DFT results

crystal	space group	theory	cell volume per atom [Å³/atom]	experiment
RbCuO2	#63	DFT (PBEsol)	19	volume 19.50 Å³/atom (diffraction)